First-principles data

When cubic BaFeO3 (Pm-3m) is calculated with GGA-PBEsol (remark: doubtful: the k-mesh, or the interpolation on it, may be too coarse), the largest spin moment on one atom is 2.798 μB.
When CoPdGa (Pnma) is calculated with GGA-PBE, the largest spin moment on one atom is 1.000 μB.
We ran PBE+U on Bi2Mn2Al2O9 (Pbam) and found that its largest spin moment on one atom is 3.830 μB.
When YNiGaAl2 (Pnma) is calculated with GGA-PBE, the largest spin moment on one atom is 0.000 μB.
When a free-standing 2D crystal of Zr2VWSe8 (fixed Zr2VWS8 cell) is calculated with GGA-PBEsol (remark: doubtful), the largest spin moment on one atom is 0.965 μB.
We ran PBE+U on Cs2AgNi3F12 (R-3m) and found that its largest spin moment on one atom is 1.670 μB.
When MnHgS2 (P3m1) is calculated with GGA-PBEsol (remark: not the ground state), the largest spin moment on one atom is 4.262 μB.
We ran GGA-PBE on VNi15Si4 (P4/mmm) and found that its largest spin moment on one atom is 0.000 μB.
When BiMnS3 (C2/m) (ε_biax = +0.75% in the (010) plane) is calculated with r2SCAN+rVV10, the largest spin moment on one atom is 3.043 μB.
When LiMnAs (P4/nmm) (ε_biax = +1% in the (001) plane) is calculated with rSCAN, the largest spin moment on one atom is 4.096 μB, the energy relative to the unstrained cell is 1.131 meV/atom and the mean in-plane stress, positive in tension is 1.082 GPa. Measurements on LiMnAs (P4/nmm) find an ordered moment of 3.72 μB (for Mn, at 1.6 K, by neutron diffraction, on a powder).
When TlMn3VO6 (Cm) is calculated with r²SCAN, the largest spin moment on one atom is 4.430 μB.
We ran GGA-PBEsol on Pb2FeNbO6 (Pmm2) (spins alternating (010) planes) and found that its largest spin moment on one atom is 3.187 μB and its energy relative to the ferromagnetic start is 0.83 meV per Fe atom. In the lab, PbFe0.5Nb0.5O3 (alloy, rhombohedral perovskite, R3) shows an ordered moment of 0.8 μB (polycrystal, for Fe, 77 K, neutron diffraction).